SiS (Cmc21)
functional: LDA
volume: 20.8 Å³ per atom

SrAg2PtGe (I4mm)
functional: r2SCAN+SOC
volume: 21.3 Å³ per atom

Pb3 Se1 Te3 Zn1 (Amm2, no. 38)
functional: r2SCAN+SOC
volume: 33.3 Å³ per atom

Hf3ZrTi2N6 (P-6m2)
functional: MS-PBEl
volume: 11.0 Å³ per atom

TiRuAl4 (Cmmm)
functional: PBEsol
volume: 18.1 Å³ per atom

Al1 Cd1 Sb1 Se1 (R3m, no. 160), -1% (0001) biaxial strain
functional: PBEsol
volume: 28.1 Å³ per atom

Cs1 H6 K1 Rb1 Rh1 (P3m1, no. 156)
functional: rev-vdW-DF2
volume: 22.6 Å³ per atom

F4 La2 Sr1 Te2 (I4/mmm, no. 139)
functional: r2SCAN+D3(BJ)
volume: 21.0 Å³ per atom

alpha-quartz GeO2 (P3121)
functional: HSE06
volume: 14.1 Å³ per atom
expt.: volume 13.53 Å³/atom (diffraction)

Hg2Ag3 (C2/m)
functional: BEEF-vdW
volume: 20.9 Å³ per atom

Al1 As1 Hg1 Se1 Te3 (P1, no. 1)
functional: r2SCAN
volume: 32.4 Å³ per atom

In1 Li1 Ni1 Rh1 (F4̄3m, no. 216)
functional: HSE06
volume: 14.0 Å³ per atom

LaBiFe2O6 (R32)
functional: SevenNet-0 (machine-learned potential)
volume: 12.4 Å³ per atom

YNbO₄ (yttrium niobate) (P2/c, no. 13), ε_[100] = +1.2%, uniaxial
functional: HSE06
volume: 12.2 Å³ per atom
expt.: unstrained YNbO4 (C2/c): volume 12.22 Å³/atom (diffraction)

Si7 Sn1 (P3m1, no. 156)
functional: PET-OMAD-S (machine-learned potential)
volume: 21.6 Å³ per atom

Ag2 Pb1 Te4 Zn1 (I4̄2m, no. 121), under an applied pressure of 3 GPa
functional: r2SCAN
volume: 31.0 Å³ per atom